{"compound": "B2 RuNb", "method": "DFT (PBE)", "cell volume per atom [Å^3/atom]": 15.9, "expt.": "volume 16.14 Å³/atom (diffraction)"}
{"compound": "Ba2TiSnO6", "space_group": "P4/mmm", "method": "PBEsol+U", "cell volume per atom [Å^3/atom]": 13.6}
{"compound": "Er2MnC4", "space_group": "Ibam", "method": "DFT (PBE)", "cell volume per atom [Å^3/atom]": 12.7}
{"compound": "In3Ga3P2As4", "space_group": "Cm", "method": "DFT (PBEsol)", "cell volume per atom [Å^3/atom]": 24.5}
{"compound": "SnGe", "space_group": "P2", "method": "PET-MAD-S 1.6 (machine-learned potential)", "cell volume per atom [Å^3/atom]": 23.4}
{"compound": "Re₃C", "space_group": "Cmcm", "system": "P = 6 GPa", "method": "PET-OMat-S (machine-learned potential)", "cell volume per atom [Å^3/atom]": 12.3}
{"compound": "Ru₅Mo₃", "space_group": "Pmm2", "system": "+3% biaxial strain parallel to (001)", "method": "DFT (PBE)", "cell volume per atom [Å^3/atom]": 15.0}
{"compound": "ZrHf₃O₈", "space_group": "P4̄m2", "system": "+0.5% uniaxial strain parallel to [100]", "method": "PET-OMat-S+D3(BJ) (machine-learned potential)", "cell volume per atom [Å^3/atom]": 11.1}